Calculated properties

Task: estimate the HSE result for the Pt<sub>3</sub>Si (010) surface (C2/m, No. 12) (t<sub>film</sub> = 11.7 Å) (remark: doubtful: it includes the strain energy of another functional's geometry).
Answer: surface formation energy 1.85 J m⁻²

Q: What does GGA-PBEsol give for Ba<sub>2</sub>CuF<sub>6</sub> (Cmce, No. 64)?
A: The theoretical bandgap is 0.82 eV.

Task: estimate the r²SCAN result for Au5Al (P-62m).
Answer: D(E) averaged from about 0.4 eV below to about 0.4 eV above E<sub>F</sub> 0.284 states/eV per atom

Task: estimate the MACE-MPA-0 (machine-learned potential) result for Zn substituting for Co in CoPt3 (I4/mmm) (1 in 8).
Answer: substitutional energy -0.94 eV

Q: What does GGA-PBEsol give for the (010) surface of Mn2TiSe4 (Cm) (7.0 Å film)?
A: The electron work function is 4.86 eV.

Q: What does r²SCAN+D3(BJ) give for InSbTe2S (Cm) (remark: doubtful: the gap is so narrow that the bands may be inverted)?
A: The hole effective mass (harmonic mean over directions) is 0.546 mₑ.

Task: estimate the HSE result for a V<sub>Sn</sub><sup>0</sup> center in CaCuSn (P31m, No. 157) (27-atom host supercell).
Answer: D(E) averaged from about 0.4 eV below to about 0.4 eV above E<sub>F</sub> 0.432 states/eV per atom

Q: What does HSE give for the Ni<sub>2</sub>CuAl<sub>2</sub> (11-20) surface (P3m1, No. 156) (t<sub>film</sub> = 5.9 Å)?
A: The D(E) averaged from about 0.2 eV below to about 0.2 eV above E<sub>F</sub> is 0.398 states/eV per atom.

Q: What does r²SCAN give for Ba2SeTe (P4/mmm)?
A: The lattice constant a is 4.858 angstrom and the lattice constant c is 6.873 angstrom.

Q: What does HSE give for the Sr<sub>3</sub>Bi<sub>2</sub>O (110) surface (Cmcm, No. 63) (t<sub>film</sub> = 7.5 Å)?
A: The electron work function is 2.48 eV.

Task: estimate the HSE result for a Br<sub>i</sub><sup>0</sup> center in CsBi<sub>2</sub>Br<sub>7</sub> (P-1, No. 2) (40-atom host supercell).
Answer: theoretical largest energy gap near the Fermi level 1.885 eV, theoretical HOMO-LUMO gap 1.885 eV, total magnetic moment per cell 1 Bohr magnetons and highest spin magnetic moment among all atomic sites 0.495 Bohr magnetons

Task: estimate the r²SCAN+rVV10 result for the VCr<sub>2</sub>Mn (110) surface (F-43m, No. 216) (t<sub>film</sub> = 6.0 Å) (remark: doubtful: the run may have ended in a false, metastable or unconverged electronic or spin state).
Answer: electron work function 4.77 eV

Q: What does r²SCAN+D3(BJ) give for a vanadium substitutional on Cu in chalcopyrite-type CuPN<sub>2</sub> (1/8 substitution)?
A: The theoretical largest energy gap near the Fermi level is 0.739 eV and the theoretical HOMO-LUMO gap is 0.000 eV.

Q: What does PET-MAD-S 1.6 (machine-learned potential) give for an In<sub>Ga</sub> center (8-fold site) in SrLaGa<sub>2</sub> (P-1, No. 2) (1/16 substitution)?
A: The substitutional energy is 0.05 eV.

Task: estimate the GGA-PBEsol result for a neutral Na vacancy in NaAuS2O8 (P21/c) (48-atom cell, from the pure elements).
Answer: formation energy E<sub>f</sub> 5.59 eV

Q: What does r²SCAN give for a Pb<sub>Si</sub> center in ScAl<sub>2</sub>Si (I-4m2, No. 119) (11.1% Pb doping)?
A: The D(E) averaged from about 0.4 eV below to about 0.4 eV above E<sub>F</sub> is 0.343 states/eV per atom.

Task: estimate the LDA result for Zn<sub>2</sub>SiO<sub>4</sub> (zinc orthosilicate) (I-42m, No. 121).
Answer: volume per atom 11.7 Å³ per atom
When Zn2SiO4 (R-3) is measured, the volume is 12.42 Å³/atom (diffraction).

Q: What does GGA-PBEsol give for Ca4Al5NiO13 (P1) (far pair) (remark: doubtful: the cell, or its vacuum, may be too small for this result)?
A: The pair interaction energy (negative = attractive) is -0.009 eV.

Q: What does r²SCAN give for a V<sub>Ba</sub><sup>0</sup> center in BaCaZn<sub>2</sub>Sn<sub>2</sub> (P-3m1, No. 164) (24-atom host supercell)?
A: The average outward movement of the atoms coordinating the defect site is 0.031 angstrom and the max. displacement of host atoms is 0.091 angstrom.

Q: What does r²SCAN give for V<sub>5</sub>Mo (P-3m1, No. 164)?
A: The D(E) averaged from about 0.4 eV below to about 0.4 eV above E<sub>F</sub> is 1.348 states/eV per atom.

Q: What does mBEEF give for Fe<sub>2</sub>P<sub>2</sub>O<sub>7</sub> (iron(II) diphosphate) (C2/m, No. 12)?
A: The net magnetic moment μ is 0.73 μ_B/atom.

Task: estimate the r²SCAN result for the AuIn<sub>2</sub>Sn<sub>2</sub>Sb (10-10) surface (R-3m, No. 166) (t<sub>film</sub> = 9.2 Å).
Answer: electron work function 4.31 eV

Q: What does PET-OMat-S (machine-learned potential) give for PbSnSe<sub>2</sub> (R-3m, No. 166)?
A: The volume per atom is 28.9 Å³ per atom.

Q: What does GGA-PBEsol give for Ba<sub>2</sub>Pt<sub>6</sub>SiAs (R-3m, No. 166)?
A: The volume per atom is 20.8 Å³ per atom.